First-principles data

Calculations on Bi2CdTcO6 (R3) with vdW-DF3-opt2 yield a ρ_calc of 8.62 g/cm3 and an energy above the convex hull of competing phases of 70 meV atom⁻¹.
Calculations on Ta3SiC2S4 (P-3m1) with r²SCAN+rVV10, for the best-conducting or the mean polarisation yield a lowest plasmon energy for the electric field along the most conductive direction or averaged over directions of 22.52 eV.
With r2SCAN, we obtain for KSn2Ta3O10 (P4/mmm) a ΔEf of -2.49 eV atom⁻¹.
Calculations on monoclinic Rb3Lu2(AsO4)3 (#15) with r2SCAN yield a ρ_calc of 5.53 g/cm3, an energy above the convex hull of competing phases of 31 meV atom⁻¹ and a cohesive energy of 4.97 eV atom⁻¹.
Calculations on hexagonal CuAsTe2 (#186) with PBE yield an effective hole mass mh* along the direction of largest mass of 0.85 m₀, a hole density-of-states effective mass of 2.29 m₀, an energy separation between the highest and second-highest valence bands at the VBM k-point of 0.34 eV, a minimum VB1–VB2 splitting over states near the VBM of 0.00 eV and an electron Fermi surface complexity factor of 7.8.
Calculations on orthorhombic Zr2Al3 (#43) with isotropic Eliashberg theory in PBEsol yield a Tc (isotropic Migdal–Eliashberg) of 0.0 K.
Calculations on Ga2BAs2O8(AsO4) (I-4) with HSE06 yield a net magnetic moment μ of 0.00 μB per atom.
With r2SCAN, we obtain for triclinic Zr7TiO16 (#1) a maximum thickness-shear electromechanical coupling coefficient k² of 24.2 %, a maximum effective transverse piezoelectric coefficient e31,f of 4.25 C m⁻² and a maximum energy harvesting figure of merit e31,f²/ε of 53.8 GPa.
With DD-r²SCANH with spin-orbit coupling, we obtain for trirutile Al2TeO6 a lowest direct band-to-band transition energy minus band gap in DD-r2SCANH of 0.00 eV.
Calculations on monoclinic SrBi2Al2O7 (#12) with HSE06 yield a calculated direct gap Eg^dir of 4.18 eV.
Calculations on triclinic KLiBe2F6 (#1) with r²SCAN+rVV10 yield a static εr of 4.8.
Calculations on trigonal InGeTe3 (#162) with HSE06 yield a calculated bandgap of 1.05 eV.
Calculations on tetragonal OsIr3PtBe3 (#99) with BEEF-vdW yield a mean atomic volume of 12.0 Å³ per atom.
Calculations on trigonal Sr2SF2 (#164) with HSE06 yield a calculated bandgap of 4.70 eV.
With r2SCAN, we obtain for Ca7Hg5O6Br12 (Pm) a r2SCAN-calculated ε_inf of 3.73.
With r²SCAN's bands fitted to HSE06's (with spin-orbit coupling), we obtain for rhombohedral ScInSe2 (#166) (temperature: 600, bands: hse06, carriers: electrons, doping: 19) an E_CBM − E_VBM of the bands used (HSE06+SOC) of 0.44 eV.
Calculations on rhombohedral thallous iodate (#160) with r²SCAN+rVV10 yield a pressure dependence of the mean index of refraction d⟨n⟩/dP of 40.58 10⁻³ per GPa, a highest photoelastic stress coefficient of 35.6 per TPa, a maximum acousto-optical figure of merit n⁶p²/(ρv³) for longitudinal sound waves of 87.78 10⁻¹⁵ s³/kg and a maximum Brillouin figure of merit n⁷p²/(ρv) of 1159.5 10⁻⁹ m² s/kg.
With isotropic Eliashberg theory in r²SCAN, we obtain for Sc3AlN (Pm-3m) a Tc (isotropic Migdal–Eliashberg) of 0.0 K.
With HSE06, we obtain for rhombohedral ZnSi(BO3)2 (#148) a static εr of 9.8.
Calculations on cubic chromium sulfur bromide (#216) with r²SCAN+rVV10 yield a net magnetic moment μ of 1.00 μB per atom. In the lab, CrSBr (orthorhombic layered van der Waals, Pmmn) shows a saturation moment per atom of 0.9167 μB (single crystal, in a saturating field, magnetization).
Calculations on LuNiB4 (Cmmm) with PET-OMat, Reuss's bound at 300 K, on a structure that the potential relaxed and DFT didn't yield a KR (300 K, MLIP) of 190.7 GPa.
Calculations on monoclinic Cs2GeS3 (#12) with r²SCAN+rVV10 yield a net magnetic moment μ of 0.00 μB per atom.
Calculations on tetragonal lithium tetrachlorogallate (#82) with r²SCAN+rVV10 yield a ΔEf of -1.66 eV atom⁻¹.
With r2SCAN, we obtain for BaEuSiO4 (Pnma) a ρ_calc of 6.16 g/cm3, an energy above the convex hull of competing phases of -8 meV atom⁻¹ and a cohesive energy of 6.15 eV atom⁻¹.